Computed values

Na<sub>2</sub>RuIrO<sub>6</sub> (R3)
functional: r2SCAN+rVV10
volume: 12.2 Å³/atom

Sr<sub>2</sub>ScTaN<sub>4</sub> (P2/m)
functional: hybrid DFT (HSE06)
volume: 13.6 Å³/atom

Ca<sub>2</sub>Zn<sub>2</sub>P<sub>2</sub>Te (R3m)
functional: hybrid DFT (HSE06)
calculated least direct gap: 1.44 eV

Sr3GeO5 (P4/ncc)
functional: hybrid DFT (HSE06)
net moment: 0.00 μB/atom

Sc<sub>5</sub>Ta<sub>4</sub>N<sub>6</sub> (P-3m1)
functional: DFT (r2SCAN)
volume: 12.7 Å³/atom

delafossite CuAlO<sub>2</sub> (R-3m)
functional: DFT (PBE)
volume: 10.2 Å³/atom
experiment: volume 10.04 Å³/atom (diffraction)

KLu<sub>2</sub>F<sub>7</sub> (Cmmm)
functional: DFT (r2SCAN)
energy of formation: -4.12 eV/atom

ThUO2N2 (R-3m)
functional: DFT (r2SCAN)
calculated band gap: 1.31 eV

Na<sub>2</sub>MgGe<sub>5</sub> (I-42d)
functional: DFT (r2SCAN)
net moment: 0.00 μB/atom

MnF2 (Pnma)
functional: r2SCAN+U+rVV10
energy of formation: -2.88 eV/atom
experiment: MnF2 (P42/mnm): formation enthalpy -803 kJ/mol (298 K)

In<sub>2</sub>GaF<sub>5</sub> (P4/mmm)
functional: DD-r2SCANH with spin-orbit coupling
calculated band gap: 5.00 eV

NaBeAsO<sub>4</sub> (Pc)
functional: hybrid DFT (HSE06)
calculated least direct gap: 6.48 eV

CuMo<sub>2</sub>Br<sub>3</sub>Cl<sub>4</sub> (P2<sub>1</sub>/m)
functional: DFT (r2SCAN)
volume: 28.7 Å³/atom

LaAl<sub>2</sub>Ge<sub>2</sub> (P-3m1)
functional: DFT (r2SCAN)
volume: 22.5 Å³/atom
experiment: volume 22.43 Å³/atom (diffraction)

Np<sub>3</sub>Pt<sub>2</sub>Ga<sub>9</sub> (Immm)
functional: DFT (r2SCAN)
net moment: 0.27 μB/atom

K<sub>3</sub>Ag<sub>3</sub>Bi<sub>2</sub> (R-3m)
functional: DFT (r2SCAN)
density: 5.55 g/cm³
energy above competing phases: -7 meV/atom
cohesive energy: 2.31 eV/atom

double perovskite Ba<sub>2</sub>LuNbO<sub>6</sub>
functional: DFT (r2SCAN)
density: 7.19 g/cm³
cohesive energy: 6.60 eV/atom

BaLuCuSe<sub>3</sub> (Cmcm)
functional: hybrid DFT (HSE06)
calculated band gap: 1.82 eV

TlMnO<sub>3</sub> (C2/m)
functional: r2SCAN+U
net moment: 0.00 μB/atom

KN3 (R-3m)
functional: r2SCAN+rVV10
density: 2.10 g/cm³
energy above competing phases: 60 meV/atom
cohesive energy: 4.01 eV/atom
experiment: KN3 (I4/mcm): density 2.038 g/cm³

MgZrIn<sub>2</sub> (P4/mmm)
functional: DFT (r2SCAN)
calculated band gap: 0.00 eV

SrCoGe2O6 (C2/m)
functional: r2SCAN+U
density: 4.96 g/cm³

Sr<sub>2</sub>Ac<sub>2</sub>Fe<sub>4</sub>O<sub>11</sub> (P4/mmm)
functional: DFT (r2SCAN)
energy of formation: -2.56 eV/atom

KLaTe<sub>4</sub> (P4/nbm)
functional: DFT (r2SCAN)
energy given off on taking up O2: 6.65 eV per molecule
mass that the first step takes up as O2: 1.4 %